crystal; space group; system; theory; remark; result; measured
WSi2C3; P3m1; -; DFT (PBEsol); -; "DOS near E_F (about ±0.2 eV) 0.267 states/eV per atom; Hill-averaged shear modulus G_H 134.1 GPa; Young's modulus (Voigt–Reuss–Hill average) 337.2 GPa; elastic stiffness coefficient c11 453.3 GPa; elastic stiffness coefficient c12 124.4 GPa; elastic stiffness coefficient c13 109.3 GPa"; -
La2TaNb3Au4; C222; on the lattice of La2TaNb3Ir4; r2SCAN meta-GGA; -; DOS near E_F (about ±0.2 eV) 1.305 states/eV per atom; -
ScCo2Al; Fm-3m; in the ScCo2Sn lattice; HSE03; -; "DOS near E_F (about ±0.2 eV) 0.478 states/eV per atom; spin polarisation in the vicinity of the Fermi level -5.06 %; largest local spin magnetic moment μ_spin 1.895 μ_B"; -
PdSnS2; R-3m; -; SG4; -; "DOS near E_F (about ±0.2 eV) 0.557 states/eV per atom; ⟨v_F⟩ 6.391 10⁵ m/s"; -
Ta2Se; P4/nmm; +3% biaxial strain in the (001) plane; DFT-LDA; -; "DOS near E_F (about ±0.2 eV) 0.477 states/eV per atom; strain energy E_s 34.88 meV/atom; half-trace of the in-plane stress tensor (compression negative) 10.51 GPa"; -
TiAu2Ga; Fm-3m; -; DFT (PBEsol); doubtful: the average over energy may be far from the value at the Fermi level itself, and can even change the other way; DOS near E_F (about ±0.2 eV) 0.571 states/eV per atom; -
InGa2NAs2; Cm; -; DFT-LDA; -; DOS near E_F (about ±0.2 eV) 0.082 states/eV per atom; -
RuIrGa2; P4/mmm; -; HSE06 hybrid DFT; -; "DOS near E_F (about ±0.2 eV) 0.197 states/eV per atom; ⟨v_F⟩ 10.79 10⁵ m/s"; -
SrPd2In; P63/mmc; -1% axial strain in the [11-20] direction; HSE06 hybrid DFT; -; "DOS near E_F (about ±0.2 eV) 0.376 states/eV per atom; strain energy E_s 0.965 meV/atom; stress along the uniaxial loading direction (positive for tension) -1.190 GPa"; -
Ca2IrPtN2; Pmmm; -; revTPSS; -; DOS near E_F (about ±0.2 eV) 0.299 states/eV per atom; -
MnPd5; Cmmm; -; v2-sregTM; -; "DOS near E_F (about ±0.2 eV) 0.908 states/eV per atom; spin polarisation in the vicinity of the Fermi level -10.05 %; largest local spin magnetic moment μ_spin 3.974 μ_B"; -
ordered Mo1.5W0.5N; Pmm2; +2% axial strain in the [001] direction; DFT (PBEsol); -; "DOS near E_F (about ±0.2 eV) 0.387 states/eV per atom; strain energy E_s 6.875 meV/atom; stress along the uniaxial loading direction (positive for tension) 9.225 GPa"; -
Mn3Pt; Pm-3m; +3% biaxial strain in (110), no Poisson relaxation; AM05; -; "DOS near E_F (about ±0.2 eV) 1.335 states/eV per atom; ⟨v_F⟩ 3.251 10⁵ m/s; spin polarisation in the vicinity of the Fermi level 15.97 %; largest local spin magnetic moment μ_spin 0.662 μ_B"; Mn3Pt (Pm-3m): ordered moment 3 μB (for Mn, give or take 0.3, at 77 K, by neutron diffraction, on a powder)
Ta4Cr; I4/m; -; r2SCAN meta-GGA; -; DOS near E_F (about ±0.2 eV) 1.024 states/eV per atom; -
TiAgCu4; F-43m; shear strain of +1.5% between the [001] and [110] directions; r2SCAN+SOC; -; "DOS near E_F (about ±0.2 eV) 0.657 states/eV per atom; strain energy E_s 0.753 meV/atom; τ 1.195 GPa"; -
ordered Mg0.75Cd0.25; Pm-3m; -; r2SCAN meta-GGA; -; "DOS near E_F (about ±0.2 eV) 0.383 states/eV per atom; orientationally averaged unscreened plasma frequency 8.024 eV; direction-averaged ρλ 9.380 10⁻¹⁶ Ω m²"; -
Cd4Co; I4/m; -; r2SCAN meta-GGA; -; DOS near E_F (about ±0.2 eV) 0.368 states/eV per atom; -
Au3Al; Immm; -; DFT-LDA; -; "DOS near E_F (about ±0.2 eV) 0.223 states/eV per atom; ⟨v_F⟩ 9.689 10⁵ m/s; orientationally averaged unscreened plasma frequency 6.683 eV; direction-averaged ρλ 12.47 10⁻¹⁶ Ω m²"; -
In4SbN3; Pm-3m; -; r2SCAN meta-GGA; -; DOS near E_F (about ±0.2 eV) 0.420 states/eV per atom; -
BaAu2P4; I4/mmm; -; AM05; -; DOS near E_F (about ±0.2 eV) 0.384 states/eV per atom; -
NbPdGe; P-6m2; in the HfPdGe lattice; HSE06 hybrid DFT; -; "DOS near E_F (about ±0.2 eV) 0.558 states/eV per atom; ⟨v_F⟩ 3.463 10⁵ m/s"; -
RuAgZn2; P4/mmm; -; r2SCAN meta-GGA; -; "DOS near E_F (about ±0.2 eV) 0.367 states/eV per atom; ⟨v_F⟩ 4.852 10⁵ m/s; orientationally averaged unscreened plasma frequency 4.638 eV; ħω_p,ab 4.966 eV; bare c-axis plasma frequency ω_p,c 3.903 eV; direction-averaged ρλ 13.79 10⁻¹⁶ Ω m²"; -
Ag4SnSb; P4/mmm; +1.5% biaxial strain in (110), no Poisson relaxation; HSE06 hybrid DFT; -; "DOS near E_F (about ±0.2 eV) 0.358 states/eV per atom; strain energy E_s 4.038 meV/atom; half-trace of the in-plane stress tensor (compression negative) 2.002 GPa"; -
YRhC2; Amm2; +1% axial strain in the [010] direction; DFT-LDA; -; DOS near E_F (about ±0.2 eV) 0.198 states/eV per atom; -
BaCdAl2Si; Imm2; -; HSEsol+SOC; -; DOS near E_F (about ±0.2 eV) 0.202 states/eV per atom; -
Mg3IrNi2In3; P-62m; -; optPBE-vdW; -; DOS near E_F (about ±0.2 eV) 0.433 states/eV per atom; -
BaSrCaFeS6; F-43m; -; HSE06 hybrid DFT; -; "DOS near E_F (about ±0.2 eV) 0.279 states/eV per atom; spin polarisation in the vicinity of the Fermi level -44.36 %; largest local spin magnetic moment μ_spin 3.080 μ_B"; -
NdIrSi3; I4mm; -; PBEsol+SOC; -; "DOS near E_F (about ±0.2 eV) 1.059 states/eV per atom; largest local spin magnetic moment μ_spin 2.946 μ_B; largest orbital moment magnitude on any atom 2.020 μ_B"; -
AgCu; Pm-3m; -; HISS; -; "DOS near E_F (about ±0.2 eV) 0.240 states/eV per atom; ⟨v_F⟩ 12.79 10⁵ m/s"; -
ordered In0.5Ga0.5Sb0.75As0.25; P3m1; (0001) plane strained biaxially by -1.5%; MS-PBEl; -; "DOS near E_F (about ±0.2 eV) 0.075 states/eV per atom; half-trace of the in-plane stress tensor (compression negative) -1.588 GPa"; -
AgCu2Pt; P-6m2; -; HSE06 hybrid DFT; -; "DOS near E_F (about ±0.2 eV) 0.258 states/eV per atom; ⟨v_F⟩ 12.18 10⁵ m/s"; -
Mg5Ga; R32; -; DFT (PBEsol); -; "DOS near E_F (about ±0.2 eV) 0.413 states/eV per atom; orientationally averaged unscreened plasma frequency 6.407 eV; ħω_p,ab 6.148 eV; bare c-axis plasma frequency ω_p,c 6.897 eV; direction-averaged ρλ 11.67 10⁻¹⁶ Ω m²; resistivity–mean free path product in the basal plane 12.48 10⁻¹⁶ Ω m²"; -